Computed values

According to r2SCAN meta-GGA, LuAlF6 in #148 has a clamped-ion dielectric permittivity ε(∞) of 1.98, a min ω_opt(Γ) of 82 cm-1 and a maximum phonon frequency ω_max at Γ (with NAC) of 714 cm-1.
According to HSE06 hybrid DFT, BaNb2WSe6 in P-62m has a net magnetization of 0.0 Bohr magnetons per atom.
According to r2SCAN meta-GGA, zirconia (ZrO2) in #62 has a clamped-ion dielectric permittivity ε(∞) of 4.75, a min ω_opt(Γ) of 61 cm-1, a maximum phonon frequency ω_max at Γ (with NAC) of 736 cm-1 and an average frequency ω_avg of the polar lattice vibrations of 284 cm-1. In the lab, ZrO2 (phase not stated) shows an electronic permittivity of 4.8 (refractive index squared).
At the r2SCAN+U level, elpasolite K2NaFeF6 shows a largest atomic magnetic moment of 4.09 Bohr magnetons, a μ_0M of 0.00 T and a FM stabilisation energy against the most favourable competing order of -1 meV per magnetic atom.
At the r2SCAN+rVV10 level, CsK4Bi2 in #166 shows a density of 3.67 g/cm³, an energy relative to competing phases of 33 meV atom⁻¹ and a cohesive energy of the solid of 1.86 eV/atom.
According to r2SCAN meta-GGA, MgTiB4 in #191 has a r2SCAN square-wire resistivity ρ (w = 8 nm, T = 300 K) of 19.8 uOhm cm.
According to HSE06 with spin-orbit coupling, lead bismuth oxyiodide (PbBiO2I) in #107 has a HSE06 band-gap energy (SOC included) of 2.05 eV, a valence-band-edge spin splitting calculated with HSE06 of 24 meV, a CBM spin splitting (HSE06) of 422 meV, a Rashba parameter at the conduction band minimum (HSE06) of 2.01 eV Å, a HSE06 single-axis weight of the spin polarisation at the bottom of the conduction band of 50 % and an overall uniaxial spin fraction at the conduction band minimum in HSE06 of 50 %. Experimentally, PbBiO2I (alloy, I4/mmm) has a band gap of 2.34 eV (optical absorption).
At the r2SCAN meta-GGA level, B2 ScRu in #221 shows a calculated band gap E_g of 0.0 eV.